Q: What does r2SCAN+rVV10 give for the (101) surface plane of tetragonal Ag1 Al1 Mg2 Te4 (I-42m, #121) (terminated by a half layer of Ag over Te, from the bulk band edges)?
A: The ionization potential (IP) is 5.66 eV.

Q: What does HSE give for Y on Cd's site in CdInAsS (R3m)?
A: The ε(0/+1) − E_v is 0.91 eV and the E_c − ε(0/+1) is 0.00 eV.

Q: What does r²SCAN give for the (100) surface plane of orthorhombic potassium tetrafluoroberyllate (K2BeF4) (Pnma, #62) (terminated by K (out of KF) over F (out of KF), K, 3 F, Be, Be, 3 F, K, KF, KF and K, from the bulk band edges)?
A: The ionization potential (IP) is 7.11 eV.

Q: What does r²SCAN give for a neutral vacant rhodium site in cubic Co1 Fe1 Rh4 S8 (F-43m, #216) (Rh-rich)?
A: The unrelaxed formation energy E_f is 2.91 eV.

Task: estimate the r2SCAN with HSE06 band edges result for a barium-on-silver antisite in monoclinic Ag2 Ba1 F6 Pd1 (C2/m, #12) (optimal growth conditions for forming the defect) (remark: further charges may be stable).
Answer: E_form at the VBM (q = +1) 0.39 eV and E_form at the VBM (q = 0) 2.08 eV

Q: What does r2SCAN+rVV10 give for the (101) surface of chalcopyrite CuGaTe2 (I-42d) (ending in Cu over Te and, on the other side, ending in Te over Ga)?
A: The average surface energy is 0.57 J m⁻² and the isotropic part of the mean tensile surface stress is 0.2 N/m.

Q: What does r2SCAN with HSE06 band edges give for Si vacancy in ZnSiAsP (I212121) (remark: further charges may be stable)?
A: The ε(+1/+2) − E_v is 0.33 eV, the E_c − ε(+1/+2) is 1.49 eV, the ε(0/+1) − E_v is 0.57 eV, the E_c − ε(0/+1) is 1.25 eV, the ε(−2/0) − E_v is 1.41 eV and the E_c − ε(−2/0) is 0.41 eV.

Task: estimate the r2SCAN+rVV10 with HSE06 band edges result for Er on Sb's site in orthorhombic Sb2Se3 (Pnma) (site 4c at 0.03 0.25 0.24) (remark: The perfect crystal gains by a distortion that a defect or a carrier set off in another calculation, so it is probably unstable at 0 K, and these numbers are for the undistorted form).
Answer: unpaired electron count excluding 4f shells at charge +1 1 and unpaired electron count excluding 4f shells at charge 0 0.00

Q: What does r²SCAN give for the (310) surface plane of orthorhombic Cu2 Dy1 Ga1 O7 Sr2 (Ima2, #46) (terminated by Cu over Ga)?
A: The electron work function is 4.06 eV.

Q: What does r²SCAN give for the (111) surface of ScCu2Al (Fm-3m) (ending in Cu over Al)?
A: The electron work function is 4.11 eV.

Q: What does PBE0 give for La on Ca's site next to La on Ca's site in CaF2 (Fm-3m)?
A: The ε(+1/+2) − E_v is 8.05 eV and the ε(0/+1) − E_v is 8.38 eV.

Q: What does r²SCAN give for the (10-14) surface of SrTiO3 (R-3c) (ending in O over SrTiO, from the bulk band edges)?
A: The ionization potential (IP) is 6.45 eV.
When SrTiO3 (cubic perovskite, Pm-3m) is measured, the ionisation energy is 7.5 eV ((001) face, photoelectron spectroscopy).